Calculated properties

Compound & Space group & Case & Theory & Remark & Result & experimental value \\
\hline
Al3P2As & P3m1 & - & LDA & - & lowest Γ-point phonon frequency excluding acoustic modes (imaginary reported as negative) 78.22 cm-1 & - \\
zinc blende aluminum arsenide & - & -1% equibiaxial strain in (001) & GFN1-xTB (tight binding) & - & lowest Γ-point phonon frequency excluding acoustic modes (imaginary reported as negative) 342.2 cm-1 & - \\
A-type lanthana & - & +2% [11-20] uniaxial strain & MACE-MPA-0 (machine-learned potential) & - & lowest Γ-point phonon frequency excluding acoustic modes (imaginary reported as negative) 90.09 cm-1 & - \\
tin monoxide & Pmn2$_{1}$ & +0.5% [001] uniaxial strain & PET-OMat-S+D3(BJ) (machine-learned potential) & - & lowest Γ-point phonon frequency excluding acoustic modes (imaginary reported as negative) 97.61 cm-1 & - \\
Pd$_{4}$SiGe$_{3}$ & R3 & - & PET-OMat-S (machine-learned potential) & - & lowest Γ-point phonon frequency excluding acoustic modes (imaginary reported as negative) 63.65 cm-1 & - \\
ZrPtGe$_{2}$ (zirconium platinum germanide) & Pmc2$_{1}$ & - & PET-OMat-S (machine-learned potential) & - & lowest Γ-point phonon frequency excluding acoustic modes (imaginary reported as negative) 64.10 cm-1 & - \\
tungsten disulfide & - & freestanding sheet, uniaxially strained in-plane by +0.5%, normal to a shortest lattice vector & PBEsol & - & lowest Γ-point phonon frequency excluding acoustic modes (imaginary reported as negative) 294.4 cm-1 & - \\
ZrSnS4 & P2/m & at 2 GPa & PET-MAD-S 1.6+D3(BJ) (machine-learned potential) & - & lowest Γ-point phonon frequency excluding acoustic modes (imaginary reported as negative) 63.25 cm-1 & - \\
Na5LiSe6 & Amm2 & - & PET-OMat-S (machine-learned potential) & doubtful & lowest Γ-point phonon frequency excluding acoustic modes (imaginary reported as negative) -41.27 cm-1 & - \\
ScAlN$_{2}$ (scandium aluminum nitride) & R-3m & +3% [11-20] uniaxial strain & PET-OMat-S (machine-learned potential) & - & lowest Γ-point phonon frequency excluding acoustic modes (imaginary reported as negative) 185.2 cm-1 & - \\
TiCrCN & P4/mmm & - & PBE & not the ground state & lowest Γ-point phonon frequency excluding acoustic modes (imaginary reported as negative) 172.5 cm-1 & - \\
Pb$_{3}$HfSn$_{2}$O$_{9}$ (lead hafnium tin oxide) & Cmmm & - & MACE-MPA-0 (machine-learned potential) & - & lowest Γ-point phonon frequency excluding acoustic modes (imaginary reported as negative) -126.9 cm-1 & - \\
Ge$_{3}$Si$_{2}$C & I-4m2 & - & LDA & - & lowest Γ-point phonon frequency excluding acoustic modes (imaginary reported as negative) 88.03 cm-1 & - \\
4H-silicon carbide & - & +0.5% equibiaxial strain in (0001) & PET-OMat-S (machine-learned potential) & - & lowest Γ-point phonon frequency excluding acoustic modes (imaginary reported as negative) 191.6 cm-1 & - \\
Ge$_{7}$Sn & P3m1 & -1.5% equibiaxial strain in (0001) & SevenNet-l3i5 (machine-learned potential) & - & lowest Γ-point phonon frequency excluding acoustic modes (imaginary reported as negative) 36.92 cm-1 & - \\
CdZnSSe & Pmm2 & - & PBE & - & lowest Γ-point phonon frequency excluding acoustic modes (imaginary reported as negative) 60.24 cm-1 & - \\
2H delafossite cuprous aluminate & - & - & rigid-ion Morse (force field) & - & lowest Γ-point phonon frequency excluding acoustic modes (imaginary reported as negative) -83.13 cm-1 & - \\
defect chalcopyrite mercury indium selenide & - & +1.5% equibiaxial strain in (001) & r2SCAN & - & lowest Γ-point phonon frequency excluding acoustic modes (imaginary reported as negative) 42.70 cm-1 & - \\
yttrium orthoaluminate & R-3c & +0.5% equibiaxial strain in (0001) & PBEsol & - & lowest Γ-point phonon frequency excluding acoustic modes (imaginary reported as negative) 32.79 cm-1; average electronic part of the relative permittivity 4.280; polarization-averaged long-wavelength refractive index 2.069; birefringence Δn (n$_{e}$ − n$_{o}$) -0.051 & unstrained YAlO3 (Pnma): size of the birefringence = 0.017 (single crystal, at 589 nm); unstrained YAlO3 (orthorhombic distorted perovskite (Pbnm), Pnma): electronic permittivity = 3.7 (single crystal, along c, 300 K, spectroscopic ellipsometry); unstrained YAlO3 (orthorhombic, Pnma): refractive index = 1.938 (single crystal, at 589 nm, birefringent) \\
HgMg2SeTe2 & P3m1 & +2.4% biaxial strain in the (0001) plane & PET-OMAD-S+D3(BJ) (machine-learned potential) & - & lowest Γ-point phonon frequency excluding acoustic modes (imaginary reported as negative) 21.43 cm-1 & - \\
BiSb & R3m & - & PBE & - & lowest Γ-point phonon frequency excluding acoustic modes (imaginary reported as negative) 89.85 cm-1 & - \\
hcp gold & - & +1% equibiaxial strain in (11-20) & SevenNet-l3i5 (machine-learned potential) & - & lowest Γ-point phonon frequency excluding acoustic modes (imaginary reported as negative) 25.24 cm-1 & - \\
Ti$_{2}$PtPdSi$_{4}$ (titanium platinum palladium silicide) & Pm & - & MACE-MPA-0 (machine-learned potential) & doubtful: it relaxed to a cell whose proportions differ from the given one's by over 8% & lowest Γ-point phonon frequency excluding acoustic modes (imaginary reported as negative) 76.20 cm-1 & - \\
BaNbO3 & Pm-3m & at 20 GPa & r2SCAN & - & lowest Γ-point phonon frequency excluding acoustic modes (imaginary reported as negative) 166.2 cm-1 & - \\
Mn-Ni compound MnNi$_{4}$ & R-3m & - & MEAM (force field) & - & lowest Γ-point phonon frequency excluding acoustic modes (imaginary reported as negative) 88.02 cm-1 & - \\
Pt8GeSi7 & Cm & - & MACE-MPA-0 (machine-learned potential) & - & lowest Γ-point phonon frequency excluding acoustic modes (imaginary reported as negative) 19.47 cm-1 & - \\
LaNbC$_{2}$ (lanthanum niobium carbide) & P4/mmm & in the unit cell of ScNbC$_{2}$ & r2SCAN & - & lowest Γ-point phonon frequency excluding acoustic modes (imaginary reported as negative) -443.9 cm-1 & - \\
θ-Al2O3 & C2/m & +1% uniaxial strain along [001] & PBEsol & - & lowest Γ-point phonon frequency excluding acoustic modes (imaginary reported as negative) 188.0 cm-1; average electronic part of the relative permittivity 3.200; polarization-averaged long-wavelength refractive index 1.789 & unstrained Al2O3 (phase not stated): electronic permittivity = 3.1 (square of refractive index), refractive index = 1.76 (at 500 nm, bulk) \\
Cd$_{3}$Ga$_{2}$SiO$_{8}$ & Cm & - & SevenNet-0 (machine-learned potential) & - & lowest Γ-point phonon frequency excluding acoustic modes (imaginary reported as negative) -289.4 cm-1 & - \\
Ir$_{3}$HgN (iridium mercury nitride) & Pm-3m & - & PET-OMat-S (machine-learned potential) & - & lowest Γ-point phonon frequency excluding acoustic modes (imaginary reported as negative) -118.2 cm-1 & - \\
Ni$_{2}$NBr & P-4m2 & - & LDA & - & lowest Γ-point phonon frequency excluding acoustic modes (imaginary reported as negative) 96.75 cm-1 & - \\
GeSiO$_{4}$ & Cmmm & - & revPBE & - & lowest Γ-point phonon frequency excluding acoustic modes (imaginary reported as negative) 156.3 cm-1 & - \\